Computed values

Al₂SnO₅ (space group Cmcm), tin-site vanadium, 1 out of 6; rMS-RPBEl; total magnetic moment per cell: 0.998 μB; maximum local spin moment: 0.991 μB
HoTiGe (space group P4/nmm); r²SCAN; density of states N(E) averaged over approximately EF ± 0.2 eV: 0.736 states/eV per atom; spin polarisation in the vicinity of the Fermi level: -0.60 %; maximum local spin moment: 4.093 μB; vs measured: ordered moment = 10 μB (for Ho, at 2 K, by neutron diffraction, on a powder)
Sc₁₂Te₁₁BrS₁₂ (space group Imm2); MS0; density of states N(E) averaged over approximately EF ± 0.4 eV: 0.261 states/eV per atom
MnCoGe (space group P6₃/mmc), (101̄0) facet, film thickness 7.0 Å; HSE (remark: doubtful); workfunction: 4.7 eV
Mn₃Co (space group P4/mmm), cobalt-site rhodium, 1 out of 8; r²SCAN (remark: doubtful: the cell may not be fully relaxed); cell parameter a: 2.979 angstrom; c: 5.835 angstrom; average bond length at the dopant site (8 nearest neighbors): 2.558 angstrom; volumetric strain based on volume per atom: -0.970 %
In2Se (space group C2/m), Cd substituting for In (next to 4 In and 2 Se), 1 in 16; vdW-DF-C09 (remark: doubtful: it includes the strain energy of another functional's geometry); substitutional energy: 0.1 eV
InAl₂P₂Sb (space group Imm2); HSE; average electron effective mass: 0.18 m_e
Y2Cu3Zn4Al (space group P-4m2), Pb substituting for Al, 1 in 4; WC; density of states N(E) averaged over approximately EF ± 0.4 eV: 0.538 states/eV per atom
Mg₅RhCu (space group C2/m); DFT-LDA; density of states N(E) averaged over approximately EF ± 0.4 eV: 0.401 states/eV per atom
PtCoNiCu₃ (space group Cm); MS0; net magnetization: 0.5 μB/atom
Ag₃PO₄ (space group P1̄), phosphorus-site arsenic, 1 out of 4; r²SCAN; cell parameter a: 4.953 angstrom; cell length b: 5.589 angstrom; c: 9.405 angstrom; average bond length at the dopant site (4 nearest neighbors): 1.700 angstrom; volumetric strain based on volume per atom: 1.503 %
Sr2TiCrO6 (space group Fm-3m), S substituting for O, 1 in 24; GGA-PBEsol; density of states N(E) averaged over approximately EF ± 0.4 eV: 0.279 states/eV per atom; spin polarisation in the vicinity of the Fermi level: 97.66 %; total magnetic moment per cell: 8 μB; maximum local spin moment: 1.744 μB
Ag₂Al₃ (space group R3̄m), (101̄1) facet, film thickness 7.6 Å; DFT-LDA; density of states N(E) averaged over approximately EF ± 0.2 eV: 0.345 states/eV per atom
Hg₃SSe₂ (space group Cc), (010) facet, film thickness 12.8 Å; HSEsol; electron affinity χ: 4.9 eV
TiAg, (101) slab, approximately 14 Å thick, with Au on the outermost Ag sites; r²SCAN; density of states N(E) averaged over approximately EF ± 0.2 eV: 0.663 states/eV per atom
MgZn₃SeTe₃ (space group Cm), (010) facet, film thickness 6.4 Å; HSE; IP: 6.1 eV